DFT results

PtHo (#63); DFT (PBEsol); ρ_el-ph (T = 300 K, lowest-resistivity direction) 9.83 μΩ-cm; ratio of the resistivity along the least conductive direction to that along the most conductive 2.31; phonon-limited electrical resistivity at 77 K from the Ziman formula 2.86 μΩ-cm; phonon-limited temperature coefficient of resistivity α (300 K) 0.343 % per K; Drude relaxation time at 300 K 13.3 fs; unscreened plasma energy ħω_p calculated with the PBEsol functional 5.22 eV
TlYP2Se6 (P21); r2SCAN meta-GGA; rigidity modulus 13 GPa; E-modulus 33 GPa
Co3Fe3Si2 (#160); r2SCAN meta-GGA; net spin moment 1.38 μB/atom; vs experimental value: Fe1.5Co1.5Si (alloy, Fm-3m): saturation moment per atom = 1.405 μB (1.8 K, SQUID magnetometry)
Er2SiBr2 (#164); HSE06+D3; ΔH_f -1.54 eV atom⁻¹